Crystal; Symmetry; System; Theory; Result; measured
Ba₄Co₄SiGe₃; I4mm, tetragonal; -; PBEsol; density of states within about 0.4 eV of the Fermi energy 0.781 states/eV per atom; -
Ti₃Si; Fm3̄m, cubic; -; r2SCAN; "a-axis length 6.277 Å; calculated density 4.612 g/cm^3; mean nearest-neighbour (NN) spacing 2.718 Å"; -
Mg₂HgCdSe₄; P3m1, trigonal; -; MACE-MPA-0 (machine-learned potential); average volume per atom 28.9 A^3/atom; -
W₄SO₇; R3, rhombohedral; -; PBEsol; density of states within about 0.4 eV of the Fermi energy 0.489 states/eV per atom; -
rock-salt CdS; Fm-3m; +3.6% biaxial strain in the (111) plane; LDA; "energy relative to the unstrained structure 19.66 meV per atom; average in-plane stress (σxx + σyy)/2 (tensile > 0) 4.350 GPa"; -
LuGa3C3; Cc; -; HSE06; "theoretical lowest direct bandgap 1.075 eV; directional harmonic mean hole mass ⟨1/mh*⟩⁻¹ 0.896 m₀"; -
Ba₂MgF₆; I4/mmm, tetragonal; -; PBEsol; average volume per atom 14.5 A^3/atom; -
Mg2Cd6S5Se3; P3m1; -; PET-OMat-S (machine-learned potential); average volume per atom 26.7 A^3/atom; -
W₃Au; Pm3̄n, cubic; -; r2SCAN; "calculated density 19.38 g/cm^3; mean nearest-neighbour (NN) spacing 2.596 Å; a-axis length 5.043 Å; average nearest-neighbor distance at the 14-coordinate W site 2.930 Å"; -
HfZr3N4; C2/m; +1.5% uniaxial strain along [100], other dimensions held; vdW-DF2; "density of states within about 0.2 eV of the Fermi energy 0.361 states/eV per atom; energy relative to the unstrained structure 3.114 meV per atom; axial stress under uniaxial loading (tensile positive) 5.309 GPa"; -
AlGa₄NP₄; P1, triclinic; biaxial ε∥ = -0.8%, (001) plane; AK13; directional harmonic mean hole mass ⟨1/mh*⟩⁻¹ 0.444 m₀; -
D022 VPt3; I4/mmm; -; AM05+SOC; net magnetic moment μ 0.11 μB per atom; saturation moment per atom 0.025 μB (4.2 K, high-field magnetization to 150 kOe)
Ag2BiGaSe4; P1; P1 order; PBEsol; average volume per atom 21.7 A^3/atom; -
ZrV₂WN₂; P4mm, tetragonal; -; PET-MAD-S 1.6 (machine-learned potential); average volume per atom 11.9 A^3/atom; -
Ga₆P₂AsSb₃; P3m1, trigonal; -; r2SCAN; ΔEf -0.28 eV atom⁻¹; -
Pt2Cu7; Immm; -; EAM (force field); "VRH shear modulus G 40.83 GPa; Hill Young's modulus EH 111.1 GPa; Poisson's ratio from the Hill-averaged bulk and shear moduli 0.361; polycrystalline P-wave velocity 3.875 km/s; polycrystalline transverse sound velocity 1.808 km/s; Debye temperature from elastic wave velocities 262.3 K"; -